DFT results

According to PBEsol, AlSiSbN$_4$ (space group R3, rhombohedral) has a computed lowest direct band-gap energy E$_{dir}$ of 1.869 eV. According to rVV10, C4H6N4O4 (space group R-3) has a computed lowest direct band-gap energy E$_{dir}$ of 2.931 eV. According to r2SCAN+rVV10, Hf$_2$AuNiCu$_2$In$_2$ (space group P$\bar{4}$m2, tetragonal) has an E$_{form}$ of -0.35 eV per atom. According to r2SCAN, Au$_4$TeSe$_5$ (space group I4/m, tetragonal) has an electronic DOS in a window of about ±0.2 eV centered on the Fermi energy of 0.407 states/eV per atom. According to r2SCAN, La$_2$SbSe (space group Fd$\bar{3}$m, cubic) ((001) plane strained biaxially by -1.2%) has a computed E$_g$ of 0.00 eV. At the PBEsol level, GaSnBi (space group I4mm) (-0.5% biaxial strain in the (100) plane) shows an electronic DOS in a window of about ±0.2 eV centered on the Fermi energy of 0.499 states/eV per atom, a Fermi velocity averaged over the Fermi surface of 11.25 10⁵ m/s, a ΔE vs. the undeformed cell of 0.179 meV atom⁻¹ and an average in-plane stress (tensile positive) of -0.233 GPa. According to PBEsol, NbRh (space group P4/mmm) has an E$_{form}$ of -0.43 eV per atom. According to r2SCAN, NbNi$_5$ (space group C2/m, monoclinic) has an average volume per atom of 11.5 Å3/atom. According to PBEsol, RbZnAs (space group P6$_3$/mmc, hexagonal) has a computed E$_g$ of 0.28 eV. At the r2SCAN level, double perovskite Cs$_2$NaYbCl$_6$ ((001) plane strained biaxially by +1.2%) shows an electron band mass of 1.26 m_0. According to r2SCAN+D3(BJ), C$_{18}$H$_{14}$O$_2$S$_2$ (space group P$\bar{1}$, triclinic) (P = 2 GPa) has a largest S–ligand distance in the first coordination shell of 1.730 Å and a volume strain ε$_V$ of -10.46 %. Measurements on C22H12N2O2S (P-1) at ambient pressure find a volume of 10.21 Å³/atom (173 K, diffraction). According to r2SCAN+D3(BJ), C$_{22}$H$_{12}$N$_2$O$_2$S (space group P$\bar{1}$, triclinic) (P = 3 GPa) has an average volume per atom of 8.6 Å3/atom. At the r2SCAN level, L21 FeCo$_2$Ge ((001) plane strained biaxially by +1%) shows a computed E$_g$ of 0.00 eV. At the PBE0 level, CdHg$_3$S$_4$ (space group R3m, rhombohedral) (uniaxial strain ε = +2.4% along [1$\bar{1}$00]) shows a computed E$_g$ of 1.16 eV. According to PBEsol, RhCuZn$_4$ (space group C2/m, monoclinic) has a Θ$_D$ (elastic) of 295.5 K. At the N12 level, ScNiAl$_2$ (space group Cmcm, orthorhombic) shows an optical reflectivity at a wavelength of 589 nm of 55.80 %, a real part of the complex refractive index at 589 nm of 2.780, a k (589 nm) of 3.297, a real part of the complex refractive index at 193 nm of 1.114 and a k (193 nm) of 2.410.